Simulation summary

Rh13Pt3 in Amm2, orthorhombic was studied in r2SCAN, where its cell volume per atom equals 14 Å³/atom.
Ti5Mo in P-1, triclinic was studied in r2SCAN, where its cell volume per atom equals 17 Å³/atom.
SrPb2Cl6 in Pnnm was studied in r2SCAN, where its cell volume per atom equals 34 Å³/atom.
Within r2SCAN, Ir5Pd in Cmmm is found to have a cell volume per atom of 14 Å³/atom.
Experiment gives NH4PbI3 (Pnma) a volume of 23.46 Å³/atom (293 K, diffraction). NH4PbI3 in Pnma, orthorhombic was studied in r2SCAN+rVV10, where its cell volume per atom equals 23 Å³/atom.
Within HSE06+D3, Zn3BeTe4 in P-43m, cubic is found to have a cell volume per atom of 26 Å³/atom.
Within HSE06, BeCdSi2As4 in I-42m is found to have a cell volume per atom of 21 Å³/atom.
In experiments on SrTm2O4 (Pnma), the volume is 14.26 Å³/atom (diffraction). SrTm2O4 in Pnma was studied in r2SCAN, where its cell volume per atom equals 14 Å³/atom.